DFT results

Hf4Zr3Sn in Pmm2 | PBEsol | lattice parameter along the a axis 3.192 Å | cell parameter along the b axis 10.07 Å | unit cell dimension c 5.418 Å | density 10.55 g/cm3 | mean nearest-neighbour distance 3.079 Å | smallest first-neighbour distance of hafnium 3.053 Å
TiPtSiGe in Pmn21, +2% uniaxial strain along [100] | r2SCAN | lattice parameter along the a axis 3.670 Å | cell parameter along the b axis 5.539 Å | unit cell dimension c 6.310 Å | density 8.897 g/cm3 | mean nearest-neighbour distance 2.554 Å | smallest first-neighbour distance of germanium 2.560 Å
In4Te2SeS in I-4m2 | PBEsol | lattice parameter along the a axis 5.972 Å | unit cell dimension c 11.82 Å | density 6.502 g/cm3 | mean nearest-neighbour distance 2.843 Å | smallest first-neighbour distance of tellurium 2.988 Å | first-shell Te bond distance (max.) 3.168 Å
Se in P3_121 | PBE+D3(BJ) | lattice parameter along the a axis 4.059 Å | unit cell dimension c 5.136 Å | density 5.368 g/cm3 | mean nearest-neighbour distance 2.445 Å | smallest first-neighbour distance of selenium 2.445 Å | first-shell Se bond distance (max.) 2.445 Å [observed: a = 4.366, c = 4.954 Å (hexagonal A8), density = 4.81 g/cm³ (hexagonal chains, 298 K)]
AlW2VO8 in P2/c | PBE+U | lattice parameter along the a axis 5.138 Å | cell parameter along the b axis 5.548 Å | unit cell dimension c 10.50 Å | cell angle beta (conventional cell) 118.9 degrees
Sb2Te3 in R-3m, at a pressure of 6 GPa | PBE+D3(BJ) | lattice parameter along the a axis 4.127 Å | unit cell dimension c 28.81 Å | density 7.341 g/cm3 | mean nearest-neighbour distance 2.969 Å | smallest first-neighbour distance of antimony 2.946 Å | first-shell Sb bond distance (max.) 3.060 Å [observed: Sb2Te3 (R-3m) at ambient pressure: a = 4.271, c = 30.459 Å (single crystal, single-crystal XRD); Sb2Te3 (rhombohedral, R-3m) at ambient pressure: density = 6.5 g/cm³]
Ag5FeGe2O8 in C2 | PBE+U | lattice parameter along the a axis 7.901 Å | cell parameter along the b axis 8.564 Å | unit cell dimension c 7.202 Å | cell angle beta (conventional cell) 93.10 degrees
GaAlO3 in R3m | PBE+D3(BJ) | lattice parameter along the a axis 3.018 Å | unit cell dimension c 19.73 Å | density 4.631 g/cm3 | mean nearest-neighbour distance 1.858 Å | smallest first-neighbour distance of gallium 1.838 Å | first-shell Ga bond distance (max.) 1.840 Å